First-principles data

formula	space group	system	observed	method	remark	magnetic moment [μB/atom]
cubic GdAg2In	Pm-3m	-	-	HISS	-	1.92
orthorhombic EuIn2	Imma	in the EuCd2 lattice	-	N12	-	2.36
cubic MnRhCoSi	F-43m	-	-	r2SCAN	-	1.25
CrCoPt2	P4/mmm	+3% biaxial strain in the (001) plane	-	MGGAC	-	1.36
rock salt neptunium monophosphide	-	-	-	LDA (VWN)	-	1.76
trigonal MgMn3Se2Te2	P3m1	in the MgZn3Se2Te2 lattice	-	r2SCAN	-	1.88
triclinic C14H10Br4FeS9	P-1	2 GPa	-	r2SCAN0	-	0.13
rhombohedral MgFeC2O6	R-3	-	-	BLYP	-	0.40
monoclinic Ta2CoAl4	Cm	-	-	HSE12s	-	0.27
MnGa4	Im-3m	+2% biaxial strain in the (110) plane	-	PBEsol	not the ground state	0.11
Rh2CoSi	I4/mmm	-	-	MVS	-	0.66
orthorhombic Mn7Ni	Pmmm	+4.5% (001) biaxial strain, out-of-plane dimension fixed	-	PBEsol	doubtful	0.26
tetragonal USAs	P4/nmm	-	saturation moment per atom 0.39 μB (4.2 K, spontaneous moment from easy-axis magnetisation)	PBEsol	-	0.75
orthorhombic CoPd7Pt	Imm2	spins antiparallel between neighbouring (001) planes	-	PBEsol	-	0.00
tetragonal Fe2Rh5Ni	I4/mmm	-	-	BEEF-vdW	-	0.00
orthorhombic K2MnS2	Ibam	under uniaxial strain of -0.75% in the [100] direction	-	LAK	-	1.00